Calculated properties

At the GW (G0W0@PBE) level, C (Fd-3m) (+1% biaxial strain parallel to (111), zero out-of-plane strain) shows a computed direct band gap of 7.256 eV. In experiments on unstrained C (Fd-3m), the smallest direct gap is 7.3 eV (ultraviolet reflectance with Kramers-Kronig analysis).
At the rSCAN level, AlN (P63mc) (in the NbN lattice) shows a computed direct band gap of 2.553 eV. In experiments on AlN (F-43m), the smallest direct gap is 5.93 eV (film, spectroscopic ellipsometry).